compound, space group, case, experiment, method, remark, volume [Å³ per atom]
potassium bromide, "F-43m, #216", -, KBr (Fm-3m): volume = 35.94 Å³/atom (diffraction), r2SCAN+D4, -, 49.5
silicon carbide, "Pmma, #51", at p = 2 GPa, "SiC (24-layer polytype, R3m) at ambient pressure: volume = 10.37 Å³/atom (diffraction)", GFN1-xTB (tight binding), doubtful: it relaxed to a cell whose proportions differ from the given one's by over 8%, 11.4
HfGeW2O10, "Pmm2, #25", (001)-plane biaxial strain: -3%, -, SevenNet-l3i5 (machine-learned potential), -, 12.6
ZnGeO2, "P4/nmm, #129", -, -, LDA, -, 12.5
InAl2Sb3, P3m1, -, -, MACE-MPA-0 (machine-learned potential), -, 31.8
SnTiO2, P-6, -, -, PBE, -, 14.7
Mg2GaIn3O8, "R-3m, #166", -, -, r²SCAN, -, 12.2
ordered Ge0.75Si0.25O2, "P2, #3", (001)-plane biaxial strain: +0.5%, -, r²SCAN, -, 8.8
W4Se5Te3, Cm, +0.75% uniaxial strain along [001], -, MACE-MPA-0+D3(BJ) (machine-learned potential), -, 22.4
SrCd4S5, R-3m, at 1.5 GPa, -, MACE-MPA-0 (machine-learned potential), -, 21.6
TiV2NbO8, Pmmm, at 20 GPa, -, PBEsol, -, 9.7
Al2PAs, R3m, -2.4% biaxial strain in the (11-20) plane, -, GFN1-xTB (tight binding), -, 20.8